Computed values

Calculations on Ag4Ga4S6TeSe [P1] with PET-OMat-S (machine-learned potential) yield a formation energy of -0.46 eV/atom. Calculations on a (11-20) slab of RuRh intermetallic [No. 166] (slab thickness = 8.1 Å) with PW91 yield a work function of 4.42 eV. With DFT-PBEsol, we obtain for the Bi_Ge defect (next to 3 Si and 1 Sn) in CGe2Si2Sn [No. 156] (1 of 8 replaced) a substitution energy of 1.58 eV. With rVV10, we obtain for TiMoS4 (titanium molybdenum sulfide) [No. 2] a volume of 18.8 Å³/atom. Calculations on the As_S defect (next to 3 Sc) in a sheet of Ge2S5Sc2 (1 of 20 replaced) with DFT-PBEsol yield a lattice constant a of 3.726 Å, a height between the outermost atoms of 12.22 Å, a mean distance from the doped site to its 3 nearest neighbours of 2.581 Å and a change in area per atom of -0.140 %. With DFT (r2SCAN), we obtain for a (010) slab of ZrTiW2N2 (zirconium titanium tungsten nitride) [No. 38] (slab thickness = 3.5 Å) a density of states within about 0.2 eV of the Fermi level of 0.967 states/eV per atom. Calculations on a (100) slab of YSc4N5 (yttrium scandium nitride) [No. 12] (slab thickness = 18.6 Å) with DFT-PBE yield an ionization potential of 3.84 eV. Calculations on Au3MgZn2 intermetallic [No. 164] with DFT-PBEsol yield a formation energy of -0.36 eV/atom. Calculations on the N_O defect (3-fold site) in M'-yttrium orthotantalate (dopant: N, 6.25%) with DFT (r2SCAN) yield a calculated widest gap near the Fermi level of 2.498 eV and a calculated gap between filled and empty levels of 1.268 eV. Experimentally, YTaO4 (P2/c) has an optical gap of 5.1 eV (at an unstated temperature, from absorption and luminescence, on a powder). With PBE+D3, we obtain for a 2D sheet of GeP (germanium monophosphide) an electron affinity of 4.17 eV. Calculations on L10 NiPt with DFT (LDA) yield a magnetic moment of 0.29 μB/atom. In the lab, Ni0.5Pt0.5 (alloy, Fm-3m) shows a saturation moment per atom of 0.22 μB (average moment per atom). With WC, we obtain for the Bi_S defect in Li2S (dilithium sulfide) [No. 71] (+3.6% (110) epitaxial strain, dopant fraction 1/8) (remark: doubtful: the moment doesn't fit the electron count, so bands are partly filled on this k-mesh) a calculated widest gap near the Fermi level of 1.135 eV and a calculated gap between filled and empty levels of 0.000 eV. With DFT (r2SCAN), we obtain for orthorhombic ZnSiN2 [Pna21] (remark: doubtful: it includes the strain energy of another functional's geometry) a formation energy of -0.96 eV/atom. With DFT-PBE, we obtain for the (100) surface of PtPdSi2 [Pmn21] (5.3 Å film) a density of states within about 0.2 eV of the Fermi level of 0.456 states/eV per atom. Calculations on a sheet of Bi2Sb2SeTe5 with DFT-PBEsol (remark: doubtful) yield an electron affinity of 4.34 eV. Calculations on rock salt indium mononitride(110) (slab thickness = 10.0 Å) with DFT-PBE yield a work function of 4.45 eV. With vdW-DF-C09, we obtain for LaTe3 (lanthanum tritelluride) [No. 63] a volume of 31.6 Å³/atom. Calculations on the (100) surface of Ti2SiGe3 [C2] (8.6 Å film) with DFT-PBEsol yield a calculated band gap of 0.00 eV. Calculations on C2SiTi [No. 160] with DFT-PBE yield an elastic constant C13 of 94.81 GPa, an elastic constant C33 of 359.4 GPa, an elastic constant C44 of 29.51 GPa, a Poisson's ratio (Hill average) of 0.331, a longitudinal speed of sound in a polycrystal of 8.817 km/s and a transverse speed of sound in a polycrystal of 4.427 km/s. Calculations on a (10-11) slab of NiAl4 intermetallic [No. 166] (slab thickness = 7.3 Å) with DFT-PBE yield a work function of 4.26 eV. With DFT (r2SCAN), we obtain for a neutral Li-on-Ge antisite in LiB4Ge [Pmmm] (24-atom cell) a density of states within about 0.4 eV of the Fermi level of 0.230 states/eV per atom. Calculations on a (0001) film of Al2O3 (about 9 Å thick, with Ga for the outermost Al) with PBE0@PBE yield an ionization potential of 8.10 eV. With DFT-PBEsol, we obtain for the Bi_W defect in WMoS4 (tungsten molybdenum sulfide) [No. 187] (1 of 4 replaced) a calculated gap between filled and empty levels of 0.000 eV. With rev-vdW-DF2, we obtain for a neutral Se-on-S antisite in Zn3SSe2 [P3m1] (24-atom cell, from the pure elements) (remark: doubtful: it includes the strain energy of another functional's geometry) a formation energy of 0.32 eV.